Calculations on cubic Y2O3 in Ia-3 with PBE+D3 yield a bulk modulus of 143 GPa. In the lab, Y2O3 (Ia-3) shows a bulk modulus of 147 GPa (C-type cubic bixbyite, powder, high-pressure XRD).
Calculations on La3Se4 in I-43d with vdW-DF-cx yield a net magnetic moment of 0.0 μB/atom.
Calculations on B1 PbTe with r²SCAN+rVV10 yield a highest phonon at Γ with LO-TO splitting of 118 cm⁻¹ and a LO phonon at Γ of 118 cm⁻¹. Experimentally, PbTe (Fm-3m) has a zone-centre LO phonon of 114 cm⁻¹ (NaCl type, 300 K).
With r²SCAN+D3, we obtain for rock-salt EuSe a spin moment of Eu of 6.83 μB. Experimentally, it has an ordered moment of 6.96 μB (NaCl type, for Eu, extrapolated to 0 K).
Calculations on SmScO3 in Pnma with DFT (r2SCAN) yield an electronic permittivity of 4.47.
Calculations on CoP2 in P21/c (r2SCAN-optimized structure) with CAM-B3LYP yield a theoretical band gap of 3.1 eV. In the lab, it shows a band gap of 0.34 eV (powder, temperature dependence of resistivity).
Calculations on ZrCl3 in P63/mcm with r²SCAN0 yield a theoretical band gap of 2.3 eV.
With HSEsol, we obtain for chalcopyrite ZnSnP2 a theoretical least direct gap of 1.74 eV. As measured, it has a band gap of 1.45 eV (chalcopyrite).
Calculations on TmPt2 in Fd-3m with MS2 (remark: 4f moments left out) yield a net magnetic moment of 0.0 μB/atom.
With vdW-DF3-opt2, we obtain for post-perovskite CaIrO3 (remark: in its own antiferromagnetic order) a net magnetic moment of 0.0 μB/atom. Measurements on CaIrO3 (Cmcm) find a saturation moment per atom of 0.008 μB (polycrystal, 5 K, SQUID magnetometry).
Calculations on AlCl3 in C2/m (after r2SCAN+rVV10 structural relaxation) with RPA yield a cohesive energy of 3.51 eV per atom. Measurements on it find a cohesive energy of 333.6 kcal/mol.
Calculations on CsGdHgSe3 in Cmcm with r²SCAN+rVV10, corrected for spin-orbit coupling yield a formation energy of -1.5 eV/atom.
Calculations on 3R-ZrCl2 with SCAN yield a formation energy of -2.0 eV/atom. Measurements on ZrCl2 (phase not stated) find a formation enthalpy of -502 kJ/mol (298.15 K).
Calculations on AgBiP2S6 in P-1 with PBE0 (remark: it relaxed far from the starting structure) yield a theoretical band gap of 2.8 eV. In the lab, it shows a band gap of 1.7 eV (powder, 295 K, diffuse reflectance).
With r²SCANh, we obtain for CaV2O6 in C2/m a theoretical band gap of 4.2 eV.
Calculations on CeNi2Al3 in P6/mmm with LAK yield a formation energy of -0.6 eV/atom.
Calculations on MnPSe3 in R-3 with revPBE (remark: it relaxed far from the starting structure) yield a formation energy of -0.3 eV/atom.
With PBE0, we obtain for BaB6 in Pm-3m an elastic constant C33 of 409 GPa, an elastic constant C44 of 113 GPa and an elastic constant C66 of 113 GPa.
Calculations on Ta4AlC3 in P63/mmc with optB86b-vdW yield a formation energy of -0.6 eV/atom.
With r²SCANh, we obtain for Bi2Hg3S2Cl8 in C2/m a formation energy of -0.9 eV/atom.
With r²SCAN+U, we obtain for GdMnO3 in Pnma a spin moment of Gd of 6.85 μB and a spin moment of Mn of 3.35 μB.
With vdW-DF3-opt2, we obtain for GdAg2 in I4/mmm a volume of 22 Å³/atom. When it is measured, the volume is 21.84 Å³/atom (diffraction).
With DFT-PBEsol, we obtain for Ru2Si3 in Pbcn a volume of 14 Å³/atom. Experiment gives it a volume of 13.45 Å³/atom (diffraction).
Calculations on double perovskite La2MgTiO6 with revPBE+D3 (remark: of the electrons alone, at long wavelengths) yield a refractive index of 2.28 and a birefringence of 0.0342.
Calculations on CoTiO3 in R-3 with hybrid DFT (HSE06) (remark: of the electrons alone, at long wavelengths) yield a refractive index of 2.26 and a birefringence of 0.171.
With vdW-DF-cx, we obtain for Zr2InC MAX phase in P63/mmc an isotropic shear modulus of 88.1 GPa, an isotropic Young's modulus of 215 GPa, an isotropic Poisson's ratio of 0.219, an elastic constant C11 of 264 GPa, an elastic constant C12 of 67.2 GPa and an elastic constant C13 of 64.4 GPa.
Calculations on Heusler Mn2VAl in Fm-3m with DFT (r2SCAN) yield a net magnetic moment of 1.0 μB/atom. In experiments on it, the saturation moment per atom is 0.455 μB (L2_1).
Calculations on rock-salt ThN with DFT (r2SCAN) yield a cohesive energy of 7.09 eV per atom. Experimentally, it has a cohesive energy of 1426 kJ/mol (heats of formation).
With HSE06+D3, we obtain for K2ZnSn2Se6 in P4/ncc a theoretical band gap of 2.5 eV. Experiment gives K2ZnSn2Se6 (tetragonal) a band gap of 1.71 eV.
With revPBE, we obtain for β-Mg2Si an electronic permittivity of 15.3. Measurements on it find an electronic permittivity of 13.3.
With HSEsol, we obtain for SnF4 in I4/mmm a theoretical least direct gap of 6.02 eV.
Calculations on H-form P4O10 with BEEF-vdW yield a theoretical least direct gap of 5.57 eV.